DFT results

With LAK, we obtain for tin selenide (P3m1, trigonal) ((0001) plane strained biaxially by +2.4%, remaining dimensions unchanged) a calculated direct gap E_g,dir of 1.185 eV. Experimentally, unstrained SnSe (Pnma) has a smallest direct gap of 1.3 eV.

Calculations on Na2ThAs2 (P-3m1, trigonal) with LC-ωPBE yield a calculated direct gap E_g,dir of 6.491 eV, a Voigt–Reuss–Hill shear modulus of 33.51 GPa, a Young's modulus (Voigt–Reuss–Hill average) of 82.70 GPa, an elastic constant C11 of 112.8 GPa, an elastic constant C12 of 33.55 GPa and an elastic constant C13 of 28.96 GPa.

With HISS, we obtain for FeSi-type RuSi (P213) a calculated direct gap E_g,dir of 1.209 eV. In the lab, it shows a band gap of 0.26 eV (electrical transport).

Calculations on LaAu2Pb2 (I4/mmm, tetragonal) with HSE06 (remark: without LO-TO splitting) yield a highest optical phonon frequency at Γ of 142 cm^-1.

With r2SCAN, we obtain for Li2PbSSe2 (Cmc21) a calculated direct gap E_g,dir of 1.262 eV.

Calculations on Lu6CoO12 (R-3) with HSE06 yield an enthalpy of formation of -2.9 eV per atom.

Calculations on ordered Cd0.5Zn0.5S (Pmn21, orthorhombic) with SevenNet-l3i5 (machine-learned potential) (remark: without LO-TO splitting) yield a highest optical phonon frequency at Γ of 296 cm^-1.

With DD-r2SCANH, we obtain for zinc-blende CdS (F-43m) (+2.4% uniaxial strain along [111], other dimensions held) a calculated direct gap E_g,dir of 2.509 eV. Measurements on unstrained CdS (sphalerite, F-43m) find a band gap of 2.4 eV.

With PBEsol+D3(BJ)-ATM, we obtain for CdMg3S3Se (Pmm2, orthorhombic) a K_0 of 59 GPa.

With mBEEF, we obtain for Zn2As2O7 (C2/m) (at 15 GPa) a calculated energy band gap of 3.2 eV.

With r2SCAN, we obtain for CaLaAuZn (F-43m, cubic) an a-axis length of 7.390 Å, a calculated density of 7.263 g/cm3 and an avg. NN distance r_NN of 3.200 Å.

Calculations on Cd2HgBe2S5 (R3m, rhombohedral) with GAM yield a volume per atom of 22 Å³/atom.

Calculations on Bi3SbSi2O10 (P1, triclinic) with PBEsol yield a calculated density of 7.285 g/cm3, an avg. NN distance r_NN of 1.882 Å, an a-axis length of 5.320 Å, a b of 5.446 Å, a c-axis length of 8.054 Å and a mean bond length at the Bi site for 6-fold coordination of 2.369 Å.

Calculations on MgSnSe2 (R-3m, rhombohedral) (under 2 GPa pressure) with HSE06 yield a volume per atom of 23 Å³/atom.

Calculations on Ta2CSn (R-3m, rhombohedral) with r2SCAN yield a density of states N(E) averaged over approximately E_F ± 0.2 eV of 0.548 states/eV per atom, a Fermi velocity averaged over the Fermi surface of 5.604 10⁵ m/s, a free-carrier plasma energy averaged over all directions of 6.058 eV, an intraband plasma frequency ω_p (E ∥ ab) of 6.020 eV, a Drude plasma frequency for light polarized along c of 6.134 eV and a ⟨ρλ⟩ (orientational average) of 9.279 10⁻¹⁶ Ω m².

With PBEsol, we obtain for Ga3B2P5 (R3m, rhombohedral) (remark: doubtful) a static relative permittivity of 12.